HSE06 run on Mg3NiO4 (Cmmm) finished: polycrystalline transverse sound velocity = 5.369 km s⁻¹, Θ_D (elastic) = 842.9 K
PBEsol run on SrCu₂GeO₄ (P3₂21) finished: harmonic average of the effective mass of holes over crystal directions = 0.923 m₀, optical transition energy (median) = 5.431 eV
PBEsol run on gadolinium tantalum sulfide GdTaS₄ (C2/c) finished: volume per atom = 21.2 Å^3/atom
HSE06 run on CaLi intermetallic (Pm3̄m) finished: K_0 = 16 GPa
PBEsol run on IrCo₂NiAl₄ intermetallic (R3̄m) finished: net magnetization = 0.16 μB per atom
r2SCAN+rVV10 run on SnSi₇C₃Ge₅ (R3m) finished: E_f = 0.32 eV per atom
rev-vdW-DF2 run on calcium aluminum telluride Ca₂Al₂Te₅ (P3̄m1), -1.6% biaxial strain in the (0001) plane finished: computed band gap = 0.41 eV
r2SCAN+D3(BJ) run on C₂H₉N₄O₄As (Cc) finished: computed band gap = 5.41 eV
HLE17 run on MgZn₃S₂Se₂ (Cmm2) finished: m_e* = 0.22 m₀
HSE06+D3(BJ) run on BaSb2Nb2O9 (I4/mmm) finished: photon energy at which the absorption coefficient reaches 10 μm⁻¹ = 4.271 eV, 589 nm reflectivity = 18.05 %, RI at 589 nm = 2.478, extinction coefficient at 589 nm = 0.000, RI at 193 nm = 2.635, extinction coefficient at 193 nm = 1.739
PBEsol run on calcium cadmium copper oxide CaCdCu₄O₆ (Pmm2) finished: E_f = -1.07 eV per atom
SCAN run on rock-salt tin telluride (remark: doubtful: it includes the strain energy of another functional's geometry) finished: E_f = -0.21 eV per atom; vs expt.: formation enthalpy -0.315 eV/atom (298 K)
r²SCAN run on PbTiAs₂O₈ (P3̄) finished: computed band gap = 3.10 eV
PBEsol run on WNb₅Al₂ intermetallic (P4̄m2), on the lattice of WMo5Al2 finished: mean density of states in a window of roughly ±0.2 eV centred on E_F = 1.155 states/eV per atom
HSE06 run on Cd4Hg3Se3Te4 (R3m) finished: computed band gap = 0.39 eV
PBEsol run on BiRuO3 (Pm-3m) finished: volume per atom = 12.1 Å^3/atom
HSE06 run on Au (Fm-3m), +2.4% uniaxial strain along [110], other dimensions held finished: computed band gap = 0.00 eV; vs expt.: unstrained Au (Fm-3m): band gap 0 eV (a metal, no gap)
HSE06 run on VAu2 (Cmcm), +1.2% biaxial strain in the (010) plane finished: mean density of states in a window of roughly ±0.4 eV centred on E_F = 0.333 states/eV per atom
r²SCAN run on Ag₂In₄BiSbS₄ (C222) finished: E_f = -0.36 eV per atom
MVS run on CsGeO (I4/mmm) finished: mean density of states in a window of roughly ±0.2 eV centred on E_F = 0.225 states/eV per atom
HSE06 run on CsKI₂O₆ (Pm) finished: computed direct gap E_g,dir = 4.211 eV
v2-sregTM run on NdBiSbO₄I (I4/mmm) finished: net magnetization = 0.38 μB per atom
r²SCAN run on Ba₄SbTe₂I (I4/mmm) finished: C13 = 8.50 GPa, C33 = 57.46 GPa, C44 = 10.39 GPa, Hill-averaged Poisson ratio = 0.255, aggregate compressional wave velocity V_P = 3.152 km s⁻¹, polycrystalline transverse sound velocity = 1.807 km s⁻¹
PBEsol run on PtMn (P4/mmm) (remark: doubtful: the run may have ended in a false, metastable or unconverged electronic or spin state) finished: lattice parameter along the a axis = 2.742 angstrom, lattice constant c = 3.696 angstrom; vs expt.: a = 2.726, c = 3.712 Å (diffraction)
MACE-MPA-0 (machine-learned potential) run on Sc₂Rh₄GaAl intermetallic (P4/mmm) finished: K_0 = 173 GPa
PBEsol run on rubidium vanadium bromide Rb₂VBr₅ (I4mm), -2.4% uniaxial strain along [001] finished: near-E_F spin polarization = 100 %, maximum spin magnetic moment on a single atom = 1.865 μB, strain-induced change in total energy = 0.507 meV per atom, uniaxial stress (+ tensile, − compressive) = -0.187 GPa
mBJ run on Ag₂Bi₂ZrO₄Se₂ (I4/mmm) finished: m_e* = 0.30 m₀
r²SCAN run on Ta2MnAu9 (P4/mmm) (remark: doubtful) finished: frequency of the lowest Γ-point optical mode (negative values denote imaginary frequencies) = 10.27 cm-1
WC run on MgCuO2 (Cmme) finished: mean density of states in a window of roughly ±0.4 eV centred on E_F = 0.280 states/eV per atom
AM05 run on Y₂Pd₂Co intermetallic (Immm), at 15 GPa finished: mean density of states in a window of roughly ±0.2 eV centred on E_F = 0.847 states/eV per atom
PBEsol+DMFT run on Mn₂SSe₂ (R3̄m) finished: computed band gap = 0.00 eV
PBEsol run on lithium gold antimonide Li₄Au₃Sb (I4/mmm) finished: mean density of states in a window of roughly ±0.2 eV centred on E_F = 0.173 states/eV per atom, G_VRH = 29.28 GPa, Hill-averaged Young's modulus = 75.54 GPa, C11 = 118.3 GPa, C12 = 41.54 GPa, C13 = 39.83 GPa